DFT results

SbTe (#164)
functional: vdW-DF-cx
volume: 31.6 A^3/atom

Ti3Nb4C (#12)
functional: r²SCAN+rVV10
volume: 15.9 A^3/atom

Fe2SiO4 (ferrous orthosilicate) (#11)
functional: r²SCAN+U
volume: 10.6 A^3/atom
measured: Fe2SiO4 (Pnma): volume 11.01 Å³/atom (diffraction)

RhMo(OH)6 (#146)
functional: r²SCAN+U+rVV10
volume: 8.0 A^3/atom

Hg3CdSe4 (I-42m)
functional: r²SCAN+rVV10
volume: 28.9 A^3/atom

Rh3Zn4 (#139)
functional: r2SCAN
volume: 13.3 A^3/atom

Cu5ScS4 (C2/m)
functional: r2SCAN
volume: 16.1 A^3/atom

Cr2UO6 (P-31m)
functional: r²SCAN+U
volume: 11.2 A^3/atom
measured: volume 11.07 Å³/atom (diffraction)

YbCrTeO6 (#18)
functional: r²SCAN+U
volume: 11.9 A^3/atom

La2Pt2Bi (P4/mbm)
functional: PBE
volume: 25.8 A^3/atom

Ta2MoN (#194)
functional: PBE
volume: 14.4 A^3/atom

GeSi2O6 (#5)
functional: r2SCAN
volume: 12.9 A^3/atom